Pt3Ag5 [P4/mmm]
functional: DFT-LDA
volume: 15.5 Å³ per atom

Ba-Au-Sn compound BaAuSn [No. 187]
functional: DFT-LDA
energy of formation: -0.73 eV per atom

Ta-Co compound Ta<sub>7</sub>Co [No. 200]
functional: DFT (r2SCAN)
density of states within about 0.2 eV of the Fermi level: 0.920 states/eV per atom
shear modulus (Hill average): 80.89 GPa
Young's modulus (Hill average): 215.0 GPa
elastic constant C11: 341.4 GPa
elastic constant C12: 144.0 GPa
elastic constant C44: 70.80 GPa

KMnF3 [I4/mcm], -1.5% uniaxial strain along [001]
functional: DFT (PBEsol)
remark: not the ground state
lattice constant a: 5.899 Å
lattice constant c: 8.291 Å
density: 3.478 g/cm³
mean distance to the nearest neighbour: 2.220 Å
shortest distance from F to its first shell of neighbours: 2.073 Å
longest distance from F to its first shell of neighbours: 2.104 Å
measured: unstrained KMnF3 (I4/mcm): a = 5.899, c = 8.38 Å (140 K, high-resolution time-of-flight neutron powder diffraction); unstrained KMnF3 (cubic perovskite, Pm-3m): density = 3.409 g/cm³ (298 K, X-ray density)

rubidium uranium fluoride (RbUF<sub>6</sub>) [No. 148]
functional: DFT (r2SCAN)
net moment: 0.12 μB per atom

yttrium tantalum niobium oxide (Y<sub>2</sub>TaNbO<sub>8</sub>) [No. 3]
functional: OFR2
volume: 12.1 Å³ per atom

tungsten titanium sulfide (WTi<sub>2</sub>S<sub>6</sub>) [No. 162]
functional: DFT (r2SCAN)
energy of formation: -1.08 eV per atom

Sb4As2TeS3 [Cm], +0.8% uniaxial strain along [010]
functional: rev-vdW-DF2
volume: 26.0 Å³ per atom

calcium bismuth zirconium oxide (CaBi<sub>2</sub>ZrO<sub>6</sub>) [No. 146]
functional: DFT (PBEsol)
volume: 14.8 Å³ per atom

Mn-Ni compound MnNi<sub>5</sub> [No. 189]
functional: hybrid DFT (HSE06)
remark: doubtful
energy of formation: -0.12 eV per atom

Mg4Zn3CdSe8 [C2], +4.5% uniaxial strain along [001], other dimensions held
functional: r2SCAN-L
calculated smallest direct gap: 1.900 eV

LuGaB<sub>2</sub>O<sub>6</sub> [No. 148], (0001) biaxial strain, ε = +1.5%
functional: SevenNet-0 (machine-learned potential)
volume: 10.2 Å³ per atom